- ordered Hf₀.₅Ti₀.₅FeH in Amm2, +0.8% biaxial strain in the (001) plane: PET-OMat-S (machine-learned potential) cell volume per atom 10 Å^3/atom
- simple cubic antimony, at 3 GPa: PET-OMAD-S (machine-learned potential) cell volume per atom 27 Å^3/atom [observed: Sb (Pm-3m) at ambient pressure: volume 31.55 Å³/atom (diffraction)]
- PtCoNi2Si4 in Pm: PBEsol cell volume per atom 12 Å^3/atom
- B2 NiTi: PBEsol cell volume per atom 13 Å^3/atom [observed: NiTi (P21/m): volume 13.69 Å³/atom (diffraction)]
- strontium vanadium oxide (Sr₄V₃O₁₀) in I4/mmm, -0.5% biaxial strain in the (001) plane: SevenNet-l3i5 (machine-learned potential) cell volume per atom 13 Å^3/atom
- ordered Sn₀.₅Ge₀.₅Se₂ in P4̄2₁m: r²SCAN cell volume per atom 26 Å^3/atom
- Al₂NP in R3m, -0.75% biaxial strain in the (0001) plane: PET-MAD-S 1.6 (machine-learned potential) cell volume per atom 15 Å^3/atom
- Ag-Cd compound AgCd in Fd3̄m: PBEsol cell volume per atom 18 Å^3/atom [observed: AgCd (Pm-3m): volume 18.46 Å³/atom (diffraction)]
- Zr4Ru2N in Fd-3m: PET-OMat-S+D3(BJ) (machine-learned potential) cell volume per atom 16 Å^3/atom
- strontium titanium iron oxide (Sr₂TiFeO₆) in Fm3̄m, +3% uniaxial strain along [110]: r²SCAN cell volume per atom 12 Å^3/atom
- potassium hexaiodorhenate (K₂ReI₆) in Fm3̄m: PBE (remark: not the ground state) cell volume per atom 42 Å^3/atom [observed: K2ReI6 (Pc): volume 38.75 Å³/atom (295 K, diffraction)]
- copper indium oxide (CuInO₂) in P4mm: PBEsol cell volume per atom 12 Å^3/atom [observed: CuInO2 (R-3m): volume 13.60 Å³/atom (diffraction)]
- lead dihydride (PbH₂) in P4₁2₁2: r²SCAN cell volume per atom 17 Å^3/atom
- Fe-Co-Pd-Ni compound Fe₄CoPd₂Ni in R3m: MACE-MPA-0 (machine-learned potential) cell volume per atom 13 Å^3/atom
- Nb-W compound NbW in Cmmm: PBEsol cell volume per atom 16 Å^3/atom
- Os-Pb compound OsPb in P2₁3: LDA cell volume per atom 18 Å^3/atom
- Ga₄N₃As in P3m1: PET-OMat-S (machine-learned potential) cell volume per atom 14 Å^3/atom
- tetragonal lanthanum dicarbide: LDA cell volume per atom 16 Å^3/atom [observed: volume 16.95 Å³/atom (diffraction)]
- YbTlSSe in R3m: PBE (remark: doubtful) cell volume per atom 26 Å^3/atom
- InGa₂PSb₂ in Imm2: PBE cell volume per atom 29 Å^3/atom
- ordered W₀.₅Mo₀.₅O₃ in Cmcm, Cmcm order with 67% unlike pairs: PET-OMAD-S (machine-learned potential) cell volume per atom 14 Å^3/atom
- titanium cobalt nickel silicide (Ti₃Co₂NiSi₃) in Amm2, +1.5% uniaxial strain along [100]: PET-OMat-S (machine-learned potential) cell volume per atom 13 Å^3/atom
- sodium manganese niobium oxide (Na₂Mn₃NbO₈) in R3̄m: PBEsol (remark: not the ground state) cell volume per atom 12 Å^3/atom
- CuNbO3 in R-3c, +2% biaxial strain in the (0001) plane: SevenNet-l3i5+D3(BJ) (machine-learned potential) cell volume per atom 11 Å^3/atom [observed: unstrained CuNbO3 (C2/m): volume 13.54 Å³/atom (diffraction)]